DFT results

HISS run on AgC2K (P4/mmm) finished: theoretical bandgap = 3.8 eV
r²SCAN run on SiSnZn5 (P4/mmm) finished: ΔE_f = 0.2 eV/atom
HSE06 run on Fe2GaV (Fm-3m) finished: average volume per atom = 11 Å³/atom
GGA-PBEsol run on Ge6Si3Sn (Cm), sheared by +2.25% between the [010] and [100] axes (remark: without LO-TO splitting) finished: highest Γ-point phonon frequency = 392 cm-1
GGA-PBEsol run on AgCuSc2 (P4/mmm) finished: ΔE_f = -0.3 eV/atom
PET-OMat-S (machine-learned potential) run on AgNb (P4/nmm) finished: ΔE_f = 0.1 eV/atom
SG4 run on delafossite CuCoO2 (R-3m) finished: average volume per atom = 10 Å³/atom; vs measured: volume 10.05 Å³/atom (diffraction)
SevenNet-l3i5 (machine-learned potential) run on NaBiF4 (sodium bismuth fluoride) (P4/mmm) (remark: without LO-TO splitting) finished: highest Γ-point phonon frequency = 365 cm-1
PET-OMat-S (machine-learned potential) run on Ca2Mg3Pd2 (C2/m) finished: bulk modulus = 44 GPa
GGA-PBEsol run on CdSe2Te6Zn7 (Pmm2), (010) in-plane biaxial strain of +1.6% (remark: without LO-TO splitting) finished: highest Γ-point phonon frequency = 201 cm-1
r²SCAN run on ClCuF5LiSr (P1) finished: largest normal-mode wavenumber at the simulation cell's Brillouin-zone center = 483.6 cm-1, max. atomic spin moment m_s = 1.158 μB, mixing energy relative to LiSrCuF6 and LiSrCuCl6 in the P312 structure = 5.516 meV atom⁻¹
optB88-vdW run on Hf3InZn2 (P4/mmm) finished: average volume per atom = 19 Å³/atom
PET-OMAD-S (machine-learned potential) run on Zr6Ta3Ir2Rh (Cmmm), +2.25% biaxial strain in the (100) plane, other dimensions held finished: min. optical phonon freq. at Γ (imag. as negative) = 38.54 cm-1
HSE06 run on Al2AsP (P3m1), under uniaxial strain of +1.5% in the [0001] direction finished: theoretical bandgap = 2.4 eV
HSE12 run on PdRhVW (Pmmm) finished: density of states N(E) averaged over approximately E_F ± 0.2 eV = 0.413 states/eV per atom, Fermi velocity averaged over the Fermi surface = 6.891 10⁵ m/s, Voigt–Reuss–Hill shear modulus = 143.6 GPa, Young's modulus E in the Hill approximation = 368.4 GPa, Voigt-Reuss-Hill Poisson ratio ν_VRH = 0.283, polycrystalline longitudinal sound velocity = 5.995 km s⁻¹
PET-OMAD-S (machine-learned potential) run on Ag2Zn2In2TeSe5 (P1) finished: Voigt–Reuss–Hill shear modulus = 17.28 GPa, Young's modulus E in the Hill approximation = 46.68 GPa, largest normal-mode wavenumber at the simulation cell's Brillouin-zone center = 226.1 cm-1, mixing energy relative to AgZnInTe3 and AgZnInSe3 in the Cm structure = 4.822 meV atom⁻¹, Voigt-Reuss-Hill Poisson ratio ν_VRH = 0.351, polycrystalline longitudinal sound velocity = 3.621 km s⁻¹